Computed values

At the r2SCAN level, Hf2AlN [C2/m] shows a volume of 16 Å³/atom.
At the PET-OMAD-S (machine-learned potential) level, CaIn2Te4 [I4/m] shows an energy of formation of -0.6 eV/atom.
At the r2SCAN level, GaAl2N3 [I-4m2] (remark: without LO-TO splitting) shows a top optical phonon of 790 cm-1.
According to HSE06+BSE, SrO2 [C2/c] has a binding energy of the lowest direct exciton of 2.946 eV and an energy of the lowest bright exciton of 4.609 eV.
At the r2SCAN level, Sc2RuCo3 [R-3m] shows an energy of formation of -0.4 eV/atom.
At the r2SCAN level, Ba2IrZnN [P4/mmm] (+1% strain applied along the [110] axis) shows a lowest optical phonon at the zone centre (negative if imaginary) of 30.23 cm⁻¹.
According to SOGGA, ordered BaMg0.5Cd0.5ZnSe3 [C2/m] has a volume of 24 Å³/atom.
According to HISS, ScMnAsO [P4/nmm] ((001) in-plane biaxial strain of +1%) has a density of states within about 0.2 eV of the Fermi level of 0.133 states/eV per atom, a spin polarisation near the Fermi level of 24.68 %, a largest spin moment on one atom of 4.470 μB, an energy relative to the unstrained cell of 1.890 meV/atom and a mean in-plane stress, positive in tension of 1.727 GPa.
According to HSE06, TaGa2Al3 [P-4m2] (on the lattice of HfGa2Al3) (remark: without LO-TO splitting) has a top optical phonon of 321 cm-1.
At the r2SCAN level, TiNiCuAl [F-43m] ((001) in-plane biaxial strain of -0.5%) (remark: without LO-TO splitting) shows a top optical phonon of 321 cm-1.
At the MS0 level, WO3 [P21/c] shows a volume of 14 Å³/atom. When WO3 (P4/nmm) is measured, the volume is 13.83 Å³/atom (diffraction).
At the SevenNet-0 (machine-learned potential) level, Cr4Te3Se5 [R3] shows a transverse speed of sound in a polycrystal of 2.394 km/s and an elastic Debye temperature of 287.5 K.
At the WC level, monoclinic BaCO3 [P21/m] shows an energy of formation of -2.3 eV/atom. When BaCO3 (witherite, Pnma) is measured, the formation enthalpy is -291.3 kcal/mol, or -2.526 eV/atom (single crystal, 298 K).
At the PBEsol level, Sr3Al2P4 [C2/c] shows an energy of formation of -1.0 eV/atom.
According to PET-OMat-S (machine-learned potential), ordered In0.25Al0.75P0.75As0.25 [Amm2] (at p = 0.5 GPa) has a volume of 23 Å³/atom.
At the r2SCAN level, CaAgGa2Ge [I4mm] shows a calculated band gap of 0.0 eV.
According to HSE06, In2SnGeSe4 [P2/m] has an elastic Debye temperature of 210.8 K.
According to bond-order (force field), ZnTe [F-43m] (+0.5% uniaxial strain along [111]) has a volume of 27 Å³/atom. In the lab, unstrained ZnTe (F-43m) shows a volume of 28.08 Å³/atom (diffraction).
According to SevenNet-l3i5 (machine-learned potential), Ta5W [P-3m1] (at 8 GPa) has a volume of 17 Å³/atom.
According to r2SCAN, GaAlBSb3 [Imm2] has an energy of formation of 0.1 eV/atom.
According to PET-MAD-S 1.6 (machine-learned potential), Fr2NbSeI4Cl [I4mm] has a volume of 41 Å³/atom.
At the SevenNet-0 (machine-learned potential) level, MgSnBr6 [R-3] ((0001) in-plane biaxial strain of -1.5%) shows an energy relative to the unstrained cell of 1.386 meV/atom and a mean in-plane stress, positive in tension of -0.487 GPa.
At the SevenNet-l3i5 (machine-learned potential) level, CoPtF6 [R-3] (remark: without LO-TO splitting) shows a top optical phonon of 566 cm-1.
At the HSE06 level, Hf2ZrCuN [P4/mmm] shows a volume of 17 Å³/atom.